Computed values

[LDA+U] Li8TiSnO8 [Amm2]: volume = 10.0 Å³ per atom
[hybrid DFT (HSE06)] lanthanum erbium indium oxide La2Er2In2O [I4/mmm]: volume = 27.2 Å³ per atom
[MN15-L] manganese mercury gallium carbide Mn4HgGaC2 [P-6m2], spin-paired calculation: calculated band-gap energy = 0.00 eV
[DFT (r2SCAN)] intermetallic Li8Ag [I4/mmm]: formation enthalpy = -0.05 eV atom⁻¹
[DFT (r2SCAN)] Cu2Al3 [I4/mmm]: density of states within about 0.2 eV of the Fermi energy = 0.329 states/eV per atom
[r2SCAN+rVV10] A15 AuV3 [Pm-3n]: volume = 14.0 Å³ per atom [experimental value: AuV3 (Pm-3m): volume = 15.57 Å³/atom (diffraction)]
[PET-OMat-S (machine-learned potential)] CaZr2Mo [P4/mmm] (remark: without LO-TO splitting): highest optical phonon frequency at Γ = 191 cm⁻¹
[DFT (PBEsol)] TiMnV4Mo2 [Pmmn], -0.8% biaxial strain in the (001) plane: density of states within about 0.4 eV of the Fermi energy = 1.071 states/eV per atom, E(ε) − E(0) = 1.595 meV/atom, average in-plane stress (σxx + σyy)/2 (tensile > 0) = -2.140 GPa
[hybrid DFT (HSE06)] PdCo2Sn4 [C2/m], +1.6% biaxial strain in the (100) plane: volume = 18.6 Å³ per atom
[r2SCAN+D3(BJ)] gallium monosulfide (GaS) [R-3m], [11-20] axis strained by +2.4%, remaining dimensions unchanged: directionally averaged hole effective mass (harmonic mean) = 0.460 m_0, E(ε) − E(0) = 4.240 meV/atom, σ (uniaxial, tension positive) = 2.696 GPa
[r2SCAN+rVV10] Pb3Cl2Br4 [P-3m1], at the lattice parameters of Sn3Cl2Br4: average nearest-neighbor distance ⟨dNN⟩ = 2.965 angstrom, average Pb-site bond length (6 nearest neighbors) = 2.980 angstrom
[hybrid DFT (HSE06)] Ge2TeSe6 [C2/m], ε_biax = -0.8% in the (010) plane: density of states within about 0.2 eV of the Fermi energy = 0.078 states/eV per atom